K2MgGeCl6 (R-3, #148) by HSE06 -> formation energy -1.67 eV per atom
SnAlSe (P4/nmm) by MACE-MPA-0 (machine-learned potential) -> volume 23.4 Å³ per atom
CuTl3As2Se2 (P-4m2) by PBEsol -> bulk modulus 50 GPa
rock-salt BaTe (Fm-3m), at 2 GPa by PBEsol -> calculated smallest direct gap 1.647 eV
MgZn2O3 (Cmc2_1, #36) by SevenNet-l3i5 (machine-learned potential) -> volume 12.4 Å³ per atom
TiCrRu4Ir2 (Cmmm, #65) by LDA (remark: doubtful: it includes the strain energy of another functional's geometry) -> energy of mixing from TiCrIr6 and TiCrRu6 in the P4/mmm structure -35.63 meV/atom
AuCuIn2Te4 (I-42m, #121) by HSE06 -> formation energy -0.38 eV per atom
cubic diamond (C), under uniaxial strain of +1.2% in the [111] direction by MACE-MPA-0 (machine-learned potential) -> volume 5.8 Å³ per atom [measured: unstrained C (Fd-3m): volume = 5.67 Å³/atom (323 K, diffraction)]
HfZrN2 (Pmma) by r²SCAN -> formation energy -1.88 eV per atom
KLuPo2 (P6_3/mmc, #194) by PBEsol -> lowest optical phonon at the zone centre (negative if imaginary) 21.07 cm⁻¹, mean electronic relative permittivity 8.386, long-wavelength refractive index (mean over directions) 2.896
Ba3Ca3Bi2SbH3 (R32, #155) by LDA -> hole mass (harmonic mean over directions) 0.670 m_e, shear modulus (Hill average) 18.01 GPa, Young's modulus (Hill average) 46.78 GPa, highest zone-centre vibration of the computed cell 880.0 cm⁻¹, energy of mixing from BaCaBiH and BaCaSbH in the P-6m2 structure 0.461 meV/atom, Poisson's ratio (Hill average) 0.298
InSe (Pnnm, #58) by HSE06 -> calculated band gap 1.79 eV [measured: InSe (γ, R3m): band gap = 1.29 eV]
CuAu-ordered CuAlSe2 (P-4m2) by HSE06+D3(BJ) (remark: doubtful: it includes the strain energy of another functional's geometry) -> formation energy -0.64 eV per atom
LuCuCd (P6_3/mmc, #194) by r2SCAN+SOC -> formation energy -0.21 eV per atom
TaCu2Zn3 (P4/mmm, #123) by r²SCAN -> density of states within about 0.2 eV of the Fermi level 0.351 states/eV per atom, Drude plasma energy (mean over directions) 6.266 eV, Drude plasma energy (in the basal plane) 6.790 eV, Drude plasma energy (along c) 5.056 eV, resistivity times mean free path, ρλ (mean over directions) 10.11 10⁻¹⁶ Ω m², resistivity times mean free path, ρλ (in the basal plane) 8.831 10⁻¹⁶ Ω m²
BaO3 (Aea2, #41), pressure: 10 GPa by r2SCAN+D3(BJ) -> volume 14.5 Å³ per atom